First-principles data

Within PET-MAD-S 1.6 (machine-learned potential), orthorhombic TiNbO4 (Cmmm) (sheared by +1.12% between the [010] and [001] axes) is found to have an energy relative to the unstrained cell of 0.434 meV/atom and a shear stress of 1.164 GPa.

Within GGA-PBEsol, orthorhombic VW (Cmmm) is found to have a volume of 14.5 Å³/atom.

cubic Li2S (+2.4% (110) biaxial strain) was studied in GGA-PBE, where its static dielectric constant equals 8.3.

tetragonal Li2ZnSnSe4 (I-4) (+1% (001) biaxial strain) was studied in PET-MAD-S 1.6 (machine-learned potential), where its volume equals 25.0 Å³/atom. As measured, unstrained Li2ZnSnSe4 (Pc) has a volume of 24.45 Å³/atom (296 K, diffraction).

CrMnSi2 (P21) (+3% uniaxial strain along [010], other dimensions held) was studied in GGA-PBE, where its mean distance to the nearest neighbour equals 2.328 Å, its shortest distance from Mn to its first shell of neighbours equals 2.306 Å and its longest distance from Mn to its first shell of neighbours equals 2.869 Å.

Zn3S2Se (P2/m) was studied in GGA-PBEsol, where its volume equals 17.2 Å³/atom.

monoclinic RuCoIr2Si8 (P2/m) (+3% axial strain along [010] at fixed cross-section) was studied in vdW-DF-cx, where its density of states within about 0.4 eV of the Fermi level equals 0.462 states/eV per atom.

Within RPBE, orthorhombic Na2Pd3Se4 (Fddd) is found to have a volume of 25.0 Å³/atom.

rhombohedral Sb2SSeTe (R3m) was studied in LDA, where its hole mass (harmonic mean over directions) equals 0.196 m_e.

Cd2ZnS2Se (P3m1) (+1.5% biaxial strain in the (0001) plane) was studied in SevenNet-0 (machine-learned potential), where its energy relative to the unstrained cell equals 2.824 meV/atom and its mean in-plane stress, positive in tension equals 1.173 GPa.

tetragonal Ba2InNbO6 (P4/mmm) was studied in r²SCAN (remark: doubtful), where its mean electron effective mass equals 0.48 m_e.

Within GGA-PBEsol, monoclinic In5BN6 (Cm) is found to have a volume of 13.7 Å³/atom.

tetragonal WTeO6 (P4/mmm) (under 3 GPa pressure) was studied in GGA-PBEsol, where its volume equals 13.5 Å³/atom.

Within r²SCAN, tetragonal Ba2SnTiO6 (P4mm) (sheared by +4.5% between the [001] and [100] axes) is found to have a mean distance to the nearest neighbour of 2.134 Å, a shortest distance from Ti to its first shell of neighbours of 1.824 Å and a longest distance from Ti to its first shell of neighbours of 1.989 Å.

tetragonal SrTiO3 (P4mm) (under 15 GPa pressure) was studied in r2SCANh, where its calculated smallest direct gap equals 3.546 eV. When SrTiO3 (cubic perovskite, Pm-3m) at ambient pressure is measured, the smallest direct gap is 3.77 eV (single crystal, 300 K, spectroscopic ellipsometry).

Within GGA-PBE, orthorhombic Tm2YNi (Pnma) is found to have a formation energy of -0.27 eV/atom.